First-principles data

At the HSE06 hybrid DFT level, NaAl11O17 (P63/mmc) shows an average volume per atom of 10.5 A^3/atom. In experiments on NaAl11O17 (P63/mmc), the volume is 10.53 Å³/atom (diffraction).